Calculations on TaNbC2 (100) (#12) (d_slab = 4.4 Å) with GGA-PBEsol yield a workfunction of 3.37 eV. Calculations on a sheet of PbSnBr6 (R3) (1 layer) with LDA (remark: doubtful) yield an ionization potential (IP) of 6.80 eV. With GGA-PBE, we obtain for PbCl2-type CaF2 (010) (d_slab = 5.5 Å) an electron affinity χ of 1.77 eV. With PW91, we obtain for a (0001) slab of VSi2 (ca. 8 Å thick, outermost vanadium exchanged for niobium) a workfunction of 3.70 eV. Calculations on CdHg2Zn5S8 (#6) with PET-OMat-S (machine-learned potential) yield an atomic volume of 22.5 Å3/atom. Calculations on TiSi2-type TiGe2 with SCAN (remark: doubtful: it includes the strain energy of another functional's geometry) yield a ΔE_f of -0.48 eV/atom. With r²SCAN, we obtain for O-site F (next to 1 Hf and 2 W) in HfW2TiO8 (#65) (sublattice concentration 1/16) an electronic density of states near the Fermi level (within about 0.4 eV) of 0.310 states/eV per atom. Calculations on a two-dimensional structure of BiSb3Te6 (#6) (1-layer-thick film) with r2SCAN+D4 (remark: doubtful: it includes the strain energy of another functional's geometry) yield a ΔE_f of -0.12 eV/atom. With r²SCAN, we obtain for In2NSb (11-20) (#160) (d_slab = 7.8 Å) an electronic density of states near the Fermi level (within about 0.2 eV) of 0.134 states/eV per atom. With LDA, we obtain for Ga-site Sn in Al3GaN4 (#221) (sublattice concentration 1/4) (remark: doubtful) a total spin moment m_s of the cell of 0.000 μB and a max. atomic spin moment m_s of 0.000 μB. Calculations on a neutral H interstitial in Al3N2P (#156) (periodic cell with 24 atoms) with GGA-PBE (remark: doubtful) yield an electronic density of states near the Fermi level (within about 0.4 eV) of 0.069 states/eV per atom. Calculations on SrZn2Si2 (010) (#44) (d_slab = 4.4 Å) with LDA (remark: doubtful) yield an electronic density of states near the Fermi level (within about 0.2 eV) of 0.567 states/eV per atom. Calculations on GaP with r²SCAN yield a theoretical VBM–CBM gap of 1.85 eV. In the lab, it shows a band gap of 2.24 eV (300 K). With GGA-PBE, we obtain for the (001) surface of stishovite (SiO2) (P42/mnm) (6.7 Å film) an ionization potential (IP) of 6.80 eV. In the lab, SiO2 (amorphous) shows an ionisation energy of 9.4 eV. With PET-OMAD-S+D3(BJ) (machine-learned potential), we obtain for CuAlI4 (#12) an atomic volume of 27.5 Å3/atom. Calculations on LuAlO3 (#161) with GGA-PBEsol yield an atomic volume of 10.0 Å3/atom. With GGA-PBEsol, we obtain for SrCd2PSb (#156) an electronic density of states near the Fermi level (within about 0.4 eV) of 0.049 states/eV per atom. With r²SCAN, we obtain for C14 YOs2 (10-10) (d_slab = 4.5 Å) an electronic density of states near the Fermi level (within about 0.2 eV) of 1.269 states/eV per atom. With GGA-PBE, we obtain for SnPbTe2 (#123) an elastic Debye temperature θ_D of 193.6 K. Measurements on Pb0.50Sn0.50Te (alloy, NaCl type, Fm-3m) find a Debye temperature of 181.7 K (6.8e+19 carriers per cm³, from elastic constants). With GGA-PBEsol, we obtain for MnCoP (#62) an atomic volume of 10.8 Å3/atom. In the lab, it shows a volume of 11.63 Å³/atom (diffraction). Calculations on TiNbCo6 (#123) with GGA-PBE yield an electronic density of states near the Fermi level (within about 0.4 eV) of 1.143 states/eV per atom. Calculations on CaZn3O4 (#160) with r2SCAN+D4 yield a theoretical maximum gap around the Fermi energy of 1.479 eV and a theoretical ε(lowest unoccupied) − ε(highest occupied) of 1.479 eV. With rev-vdW-DF2, we obtain for fluorite-type Al2Cu (110) (#225) (d_slab = 4.0 Å) (remark: doubtful: it includes the strain energy of another functional's geometry) a specific surface energy of 1.37 J/m2. With PET-OMAD-S (machine-learned potential), we obtain for the (010) surface of Ta3CN2 (Imm2) (13.5 Å film) a specific surface energy of 3.49 J/m2. With PET-OMat-S (machine-learned potential), we obtain for TiNb3Ru6Al2 (10-10) (#164) (d_slab = 3.8 Å) a specific surface energy of 2.56 J/m2. With r²SCAN, we obtain for β-Si3N4 (0001) (d_slab = 5.8 Å) an electron affinity χ of 3.64 eV. In the lab, Si3N4 (amorphous) shows an electron affinity of 2 eV. With GGA-PBEsol, we obtain for In4GaSb5 (#44) an atomic volume of 33.4 Å3/atom. With WC, we obtain for MgCd2HgSe4 (Cm) a theoretical VBM–CBM gap of 0.52 eV. With r²SCAN, we obtain for Ga-site Pb in full-Heusler Co2ZrGa (#225) (sublattice concentration 1/8) a ΔE_sub of 1.46 eV. Calculations on S-site I (site 1 of 3) in a sheet of TaSn2S3Se3 (sublattice concentration 1/9) with GGA-PBEsol (remark: doubtful) yield a workfunction of 5.32 eV. With PET-OMat-S+D3(BJ) (machine-learned potential), we obtain for S-site As (site 3 of 4) in W3MoS4Se4 (#156) (sublattice concentration 1/12) a ΔE_sub of 1.70 eV. With r2SCAN+D3(BJ)-ATM, we obtain for NaLiCu2O4 (#2) a polycrystalline longitudinal elastic wave velocity v_l of 5.675 km s⁻¹, a speed of sound (shear waves, polycrystal) of 3.183 km s⁻¹ and an elastic Debye temperature θ_D of 486.4 K.